At the PBEsol level, CrFe5Cu2 (#139) (remark: doubtful) shows a lattice constant a of 3.497 Å, a lattice constant c of 14.19 Å, a density of 8.771 g/cm³ and a mean distance to the nearest neighbour of 2.447 Å.

At the HSE06 level, BaLaAlO4 (#107) (in the unit cell of BaLaFeO4) shows a calculated smallest direct gap of 4.564 eV.

According to AM05, PdPt4Ni3 (#139) has a net magnetic moment of 0.48 μB/atom.

According to r2SCAN, Sc3Ni2Al (P4/mmm) has a bulk modulus of 99 GPa.

When Mo2B (I4/mcm) is measured, a = 5.543, c = 4.735 Å (experimental value quoted from Kiessling) and the density is 9.26 g/cm³ (tetragonal). According to r2SCAN, tetragonal Mo2B has a lattice constant a of 5.546 Å, a lattice constant c of 4.753 Å, a density of 9.209 g/cm³, a mean distance to the nearest neighbour of 2.377 Å, a shortest distance from Mo to its first shell of neighbours of 2.378 Å and a longest distance from Mo to its first shell of neighbours of 3.031 Å.

According to HSE06, Sr3Ca3HfO8 (#12) (uniaxial strain ε = +2% along [001]) has a longest distance from Hf to its first shell of neighbours of 2.128 Å and a mean transverse strain of -0.444 %.

According to r2SCAN, Sr2CaCl6 (#12) has a density of 2.810 g/cm³, a mean distance to the nearest neighbour of 2.782 Å, a lattice constant a of 12.16 Å, a lattice constant b of 4.127 Å, a lattice constant c of 10.08 Å and a β of the conventional cell of 91.44 °.

At the r2SCAN level, Fe3Pt2PdNi2 (Pmmm) shows a calculated band gap of 0.00 eV.